Computed values

DFT (r2SCAN) gives HfTi₂O₆ [Pbcn] a formation enthalpy of -3.48 eV per atom.

DFT (r2SCAN) predicts that a (103)-oriented Sc₄Co₃Ru surface [P4/mmm] has a surface energy per unit area of 2.07 J/m^2.

BEEF-vdW gives Hf₂Ta₂C₃ [R-3m] (compare: mixture) a BEEF-vdW formation energy of -0.775 eV per atom, a BEEF-vdW ensemble spread in E_form of 0.167 eV per atom, a spread of ΔE = E − E(competing-phase mixture) of 9 meV/atom and a proportion of ensemble members predicting it to be more stable than the competing-phase mixture of 34 %.

RPBE gives a (110)-oriented chalcopyrite MgSnAs₂ surface a ΔE_O (RPBE) of 0.17 eV, an energy of adsorption of CO (GGA-RPBE) of -0.26 eV and an E_ads(O) − E_ads(CO) (RPBE) of 0.43 eV.

r2SCAN+rVV10 gives KCd(NO₂)₃ [R3] a formation enthalpy of -0.75 eV per atom.

r2SCAN+rVV10 predicts that the (10-11) surface of Ca3Pd2 [R-3] has a surface energy per unit area of 0.80 J/m^2.

hybrid DFT (HSE06) predicts that SrZrGeO₅ [C2/c] has a formation enthalpy of -2.85 eV per atom.

the study of a defect (r2SCAN, against HSE06's band edges) predicts that Co replacing In in stannite CuZn₂InS₄ has a formation energy of the defect with the Fermi level at mid-gap, under growth conditions that favour it of 0.29 eV.

r2SCAN+rVV10 gives Mg3MnTe4 [I-42m] a modulus of rigidity (G) of 13 GPa and a Young modulus of 35 GPa.

hybrid DFT (HSE06) predicts that bismuth(III) selenite [Pnma] has a calculated bandgap energy of 4.73 eV.

PBEsol, at the ground state's structure predicts that La₃AcO₄Cl₄ [Pmm2] has an estimated depth of the Ce³⁺ 5d level below the conduction band edge of -0.17 eV.

r2SCAN+rVV10 gives LuNi [Pnma] an average volume per atom of 18.1 Å³ per atom.

r2SCAN+rVV10 gives half-Heusler MgNiSb [F-43m] a modulus of rigidity (G) of 52 GPa and a Young modulus of 132 GPa.

DFT (r2SCAN) gives gamma-manganese tetraphosphide an average volume per atom of 14.5 Å³ per atom. In experiments on MnP4 (P-1), the volume is 14.60 Å³/atom (diffraction).

DFT (r2SCAN) gives a (010)-oriented Cu₈Au₂Si surface [C2/m] a surface energy per unit area of 1.47 J/m^2.

r2SCAN+rVV10 gives a (131)-oriented RbGd₂AgS₄ surface [Cmcm] a surface energy per unit area of 0.69 J/m^2.

DFT (r2SCAN) predicts that NbNi₂Ir [Pmmn] has a modulus of rigidity (G) of 101 GPa and a Young modulus of 269 GPa.

band alignment in G0W0 (on r2SCAN's bands) predicts that a (010)-oriented La₂Hf₃O₉ surface [C2/m] (remark: a learned potential puts a cut that couldn't be used 0.31 J/m² lower; the crystal distorts in a learned potential) has an E_vac − E_VBM at the G0W0 level of 7.12 eV, a G0W0 electron affinity of 1.39 eV, an E_v(rutile TiO₂) − E_v at the G0W0 level of -1.05 eV, a minimum band offset relative to rutile TiO₂ (G0W0) of -1.05 eV and a ΔE_c relative to rutile TiO₂ (G₀W₀, lowest-energy surface) of 3.39 eV.

DFT (r2SCAN) predicts that K₂Sn(SeO₄)₂ [R-3m] has an average volume per atom of 15.0 Å³ per atom.

r2SCAN+rVV10 predicts that Ag₂ZnSiTe₄ [I-4] has a density of 5.80 g/cc, a ΔE vs. competing phases of 1 meV/atom and a cohesion energy of 3.05 eV per atom.

DFT (r2SCAN) gives an isolated Se solute atom in Hf₄Zr₃N₈ [C2/m] a ΔH_sol(Se on N site) of 1.37 eV, an enthalpy of solution of Se substituting for N at the solubility limit of 3.02 eV and a ΔV per Se-for-N substitution of 11.3 Å3.

hybrid DFT (HSE06) gives Lu(SeO₃)Cl [Pnma] a formation enthalpy of -2.08 eV per atom.

DFT (r2SCAN) gives YNiSn [Pnma] a modulus of rigidity (G) of 48 GPa and a Young modulus of 124 GPa.

HSE06+D3 predicts that GeSe2 [P42/nmc] has a magnetic moment per atom of 0.00 μB per atom.

DFT (r2SCAN) predicts that a (101)-oriented CaB₄S₇ surface [Pmn2₁] (remark: may be polar) has a surface energy per unit area of 0.49 J/m^2.

DFT (r2SCAN) predicts that the (21-31) surface of In3SnO6 [R-3] has a surface energy per unit area of 0.64 J/m^2.

r2SCAN+rVV10 predicts that Pb₂₇Ti₂MoO₃₃ [P1] has a formation enthalpy of -1.51 eV per atom.

r2SCAN, against HSE06's band edges gives a Br interstitial in triclinic CaSi₂O₅ an acceptor energy level E_A measured from the top of the valence band of 3.09 eV and a depth of the deepest CTL from the closest band edge of 3.09 eV.

DFT-PBEsol predicts that Sc₂HfSe₄ [Cmmm] has a density of 6.44 g/cc, a ΔE vs. competing phases of 11 meV/atom and a DOS(E_F) of 0.43 per eV per atom.

DFT (r2SCAN) predicts that sulvanite Cu3NbS4 [P-43m] has a modulus of rigidity (G) of 28 GPa and a Young modulus of 68 GPa.

DFT (r2SCAN) predicts that a (10-11)-oriented WCo₃ surface [P-6m2] has a surface energy per unit area of 2.24 J/m^2.

DFT (r2SCAN) gives Ti₃VMo [C2/m] a magnetic moment per atom of 0.00 μB per atom.